DFT results

crystal & symmetry & system & theory & remark & result & measured \\
\hline
ordered GeSe₀.₅S₀.₅ & Pmc2₁, no. 26 & +2.4% biaxial strain in the (001) plane, other dimensions held & DFT-LDA & - & calculated direct band gap 1.165 eV & unstrained GeSe0.5S0.5 (alloy, Pnma): smallest direct gap 1.38 eV (polarised absorption and photoreflectance) \\
low cristobalite (SiO₂) & - & +1.12% shear strain between [110] and [001] & HSE06@PBE & - & calculated direct band gap 7.404 eV & unstrained SiO2 (P42/mnm): optical gap 8.75 eV (single crystal, 290 K, optical absorption threshold) \\
Al₃CuNiPt & P3m1, no. 156 & - & EAM (force field) & without LO-TO splitting & highest Γ-point phonon frequency 293 1/cm & - \\
ordered In₀.₈₇₅Ga₀.₁₂₅P₀.₇₅As₀.₂₅ & Pm, no. 6 & - & DFT-LDA & - & mean atomic volume 25 Å3/atom & - \\